Computed values

With rVV10, we obtain for LiHgI3 (C2/m) (remark: without LO-TO splitting) a highest optical phonon frequency at Γ of 242 1/cm.
With PET-OMAD-S (machine-learned potential), we obtain for wurtzite cadmium telluride (P6₃mc) (at p = 2 GPa) (remark: without LO-TO splitting) a highest optical phonon frequency at Γ of 158 1/cm. Measurements on CdTe (F-43m) at ambient pressure find a highest zone-centre phonon of 141 cm⁻¹ (Raman scattering).
Calculations on LiZn₂GaO₄ (I4̄2m) with DFT (PBEsol) (remark: without LO-TO splitting) yield a highest optical phonon frequency at Γ of 631 1/cm.
Calculations on CaPdP (P6₃/mmc) with DFT (PBEsol) (remark: without LO-TO splitting) yield a highest optical phonon frequency at Γ of 343 1/cm.
With HSE06+D3, we obtain for Hf₂TiS₆ (P3̄m1) ((0001)-plane biaxial strain: +2%) (remark: without LO-TO splitting) a highest optical phonon frequency at Γ of 355 1/cm.
With DFT (PBEsol), we obtain for FrCsPb₂F₆ (Fm3̄m) (remark: without LO-TO splitting) a highest optical phonon frequency at Γ of 418 1/cm.
Calculations on Rb₂MnI₅Br (I4mm) with DFT (r2SCAN) (remark: without LO-TO splitting) yield a highest optical phonon frequency at Γ of 239 1/cm.
Calculations on Ti₂WNi (Fm3̄m) with hybrid DFT (HSE06) (remark: without LO-TO splitting) yield a highest optical phonon frequency at Γ of 281 1/cm.
Calculations on K₂CdSiSe₄ (I4̄2m) with DFT (r2SCAN) (remark: without LO-TO splitting) yield a highest optical phonon frequency at Γ of 403 1/cm.
With DFT (PBEsol), we obtain for Rb2PbCl6 (Fm-3m) (remark: without LO-TO splitting) a highest optical phonon frequency at Γ of 272 1/cm.
With DFT (PBEsol), we obtain for MoRh₂Cu (Pmmm) (remark: without LO-TO splitting) a highest optical phonon frequency at Γ of 236 1/cm.
Calculations on Ca₂MoO₅ (C2) (at p = 6 GPa) with PET-OMAD-S (machine-learned potential) (remark: without LO-TO splitting) yield a highest optical phonon frequency at Γ of 806 1/cm.
With DFT (PBEsol), we obtain for MnCoTe (F-43m) (-1.5% uniaxial strain along [111]) (remark: without LO-TO splitting) a highest optical phonon frequency at Γ of 262 1/cm.
With DFT (r2SCAN), we obtain for Ge₂N₂O (Cmc2₁) (+2% [010] uniaxial strain, lateral dimensions fixed) (remark: without LO-TO splitting) a highest optical phonon frequency at Γ of 910 1/cm.
With PET-OMat-S (machine-learned potential), we obtain for MgTlSbCl6 (P312) (remark: without LO-TO splitting) a highest optical phonon frequency at Γ of 271 1/cm.
Calculations on LuZn₂In (Fm3̄m) with PET-OMat-S (machine-learned potential) (remark: without LO-TO splitting) yield a highest optical phonon frequency at Γ of 145 1/cm.